With DFT-PBE, we obtain for rock-salt strontium monotelluride an average volume per atom of 38.2 A^3/atom. Calculations on orthorhombic SrPbHfTiO₆ (Pmmm) (under biaxial strain of +1.5% in the (001) plane) with PET-OMAD-S+D3(BJ) (machine-learned potential) yield an average volume per atom of 12.9 A^3/atom. Calculations on cubic CaTaO₃ (Pm3̄m) (at the lattice parameters of SrTaO₃) with DFT-r2SCAN yield a density of states N(E) averaged over approximately E_F ± 0.2 eV of 0.240 states/eV per atom. With DFT-PBE, we obtain for W4BS (I-4m2) an a of 4.587 angstrom, a unit cell dimension c of 8.185 angstrom, a calculated density of 15.01 g/cm^3 and an average nearest-neighbour interatomic distance of 2.242 angstrom. Calculations on monoclinic ScAlN₂ (Cm) (under biaxial strain of -0.5% in the (010) plane) with DFT-r2SCAN yield an average volume per atom of 12.2 A^3/atom. Experiment gives unstrained HfSiO4 (I41/amd) a highest zone-centre phonon of 1022 cm⁻¹ (powder, Raman spectroscopy). With DFT-PBEsol, we obtain for hexagonal HfSiO₄ (hafnium orthosilicate) (P6̄m2) (under biaxial strain of -1.5% in the (0001) plane) (remark: without LO-TO splitting) a highest Γ-point phonon frequency of 1183 cm^-1. Measurements on GaP (F-43m) find a smallest direct gap of 2.78 eV (zincblende, 300 K). Calculations on GaP (gallium(III) phosphide) with DFT-r2SCAN yield a calculated lowest direct bandgap of 2.345 eV. Calculations on TlSe-type InGaSe₂ (I4/mcm) (under biaxial strain of -4.5% in the (100) plane) with DFT (LDA) yield an average volume per atom of 22.6 A^3/atom. With PET-OMat-S (machine-learned potential), we obtain for tetragonal Ba₂SrTi₃O₉ (P4mm) (-2.4% (001) biaxial strain, out-of-plane dimension fixed) an energy difference ΔE with respect to the unstrained lattice of 18.93 meV atom⁻¹ and a mean in-plane normal stress in the tension-positive convention of -10.29 GPa. Experimentally, NbN (P-6m2) has a volume of 10.44 Å³/atom (diffraction). With DFT-PBEsol, we obtain for WC-type NbN (P-6m2) an average volume per atom of 10.7 A^3/atom. Calculations on cubic TaNbC₂ (Fd3̄m) with PET-MAD-S 1.6 (machine-learned potential) yield a formation enthalpy of -0.72 eV/atom. With DFT-r2SCAN, we obtain for orthorhombic RbKSe₃ (Cmc2₁) (at the lattice parameters of RbKS₃) an average nearest-neighbour interatomic distance of 2.725 angstrom and an average distance from the Se site to its first coordination shell of 2.383 angstrom. With AM05, we obtain for tetragonal Hf₂Ag (I4/mmm) an average volume per atom of 19.9 A^3/atom. Calculations on cubic CaZrO3 (Pm-3m) with DFT-PBEsol yield an electron effective mass m* of 0.50 m_0. Calculations on Sn3GeO8 (Pmmm) (-1% biaxial strain in the (001) plane) with rigid-ion Morse (force field) yield an average volume per atom of 11.1 A^3/atom. Calculations on rhombohedral YSc₂In₂N₅ (R3m) with AM05 yield a calculated electronic band gap of 0.65 eV. With PBE+D3(BJ), we obtain for WMoS4 (P-6m2) (+2% biaxial strain in the (0001) plane) a lattice strain Δd/d_0 of the (0001) planes of -0.648 %. Calculations on HgPbSe2 (P3m1) with GW (G₀W₀@PBE) yield a calculated lowest direct bandgap of 0.932 eV. With PBE+U, we obtain for rhombohedral CsTl₂VF₆ (R3̄) an a of 6.231 angstrom and a unit cell dimension c of 40.64 angstrom. Calculations on trigonal RuTiCN (P3m1) with DFT-PBEsol yield a density of states N(E) averaged over approximately E_F ± 0.2 eV of 0.529 states/eV per atom. Calculations on AlBNP (P3m1) (on the lattice of GaBNP) with r2SCAN+rVV10 yield a calculated electronic band gap of 0.00 eV. Calculations on Y3MnB7 (Cmcm) with CHGNet 0.3.0 (machine-learned potential) yield an average volume per atom of 11.5 A^3/atom. With DFT-PBE, we obtain for cubic VFe₂Al (Fm3̄m) (under biaxial strain of -2% in the (110) plane) a calculated density of 6.925 g/cm^3, an average nearest-neighbour interatomic distance of 2.425 angstrom, a shortest Fe–neighbor distance in the first coordination shell of 2.423 angstrom, a longest Fe–X distance (X = first-shell neighbor) of 2.484 angstrom and a lattice strain Δd/d_0 of the (110) planes of 1.252 %. With r2SCAN+rVV10, we obtain for ScPb2BiO6 (Fm-3m) an electron effective mass m* of 0.45 m_0.